CrMnO3F2 [Cmcm, orthorhombic] by PBE+U => E_form -2.07 eV atom⁻¹
WSeO6 [P4mm, tetragonal] by r2SCAN => E_form -1.17 eV atom⁻¹
Ta3NbN4O4 [Cm] by r2SCAN => E_form -2.13 eV atom⁻¹
CaZn5 [P6/mmm, hexagonal] by LDA => E_form -0.28 eV atom⁻¹ [experimental value: formation enthalpy = -33 kcal/mol, or -0.239 eV/atom (hexagonal, 298 K)]
Sn2Si4CGe5 [Cm] by PBEsol (remark: doubtful: it includes the strain energy of another functional's geometry) => E_form 0.25 eV atom⁻¹
Li2LaAl [Fm-3m, cubic] by MACE-MPA-0 (machine-learned potential) => E_form -0.18 eV atom⁻¹
SnSi3 [R3m] by r2SCAN => E_form 0.14 eV atom⁻¹
CoNi3Si4 [Pm, monoclinic] by SevenNet-l3i5 (machine-learned potential) => E_form -0.52 eV atom⁻¹
iron platinum [Pm-3m, cubic] by PBE (remark: not the ground state; doubtful: it includes the strain energy of another functional's geometry) => E_form -0.03 eV atom⁻¹ [experimental value: FePt (P4/mmm): formation enthalpy = -45.9 kJ/mol (give or take 0.02)]
manganese gallium nitride [Pm-3m, cubic], spins ferromagnetic by r2SCAN (remark: doubtful: it includes the strain energy of another functional's geometry) => E_form -0.11 eV atom⁻¹
TiMoRu3Ir3 [P4mm, tetragonal] by BLYP (remark: doubtful: it includes the strain energy of another functional's geometry) => E_form -0.30 eV atom⁻¹
cubic K2SnBr6 [Fm-3m] by PBE => E_form -1.27 eV atom⁻¹ [experimental value: K2SnBr6 (phase not stated): formation enthalpy = -1218 kJ/mol (298 K)]
ScBSb2 [Cm] by LDA (remark: doubtful: it includes the strain energy of another functional's geometry) => E_form -0.20 eV atom⁻¹
La2PdAuSi4 [Amm2, orthorhombic] by PBEsol => E_form -0.63 eV atom⁻¹
MgCoAu [Amm2, orthorhombic] by PBEsol (remark: doubtful: it includes the strain energy of another functional's geometry) => E_form 0.01 eV atom⁻¹
Ni3Cu3Sb2 [Pmm2, orthorhombic] by PBE (remark: doubtful: it includes the strain energy of another functional's geometry) => E_form 0.01 eV atom⁻¹
Sc2TaNbO8 [P2] by MACE-MPA-0+D3(BJ) (machine-learned potential) => E_form -3.32 eV atom⁻¹
Pt5InAs [P4/mmm] by r2SCAN (remark: doubtful: it includes the strain energy of another functional's geometry) => E_form -0.40 eV atom⁻¹
NaCa2Ta3O10 [P4/mmm, tetragonal] by r2SCAN => E_form -3.07 eV atom⁻¹
Ti2V2CN [C2/m] by r2SCAN => E_form -0.96 eV atom⁻¹
ZrTaNbSi6 [P2, monoclinic] by PBEsol => E_form -0.63 eV atom⁻¹
tetragonal perovskite barium titanate by PBEsol => E_form -3.23 eV atom⁻¹ [experimental value: formation enthalpy = -1659.8 kJ/mol (298 K)]
lanthanum oxide [P6/mmm, hexagonal] by PBE+D3 (remark: doubtful: it includes the strain energy of another functional's geometry) => E_form -3.11 eV atom⁻¹ [experimental value: La2O3 (A-type hexagonal, P-3m1): formation enthalpy = -1793.7 kJ/mol]
YNiAl4 [Cmcm, orthorhombic] by PBE => E_form -0.56 eV atom⁻¹ [experimental value: formation enthalpy = -327 kJ/mol (high-temperature direct synthesis calorimetry)]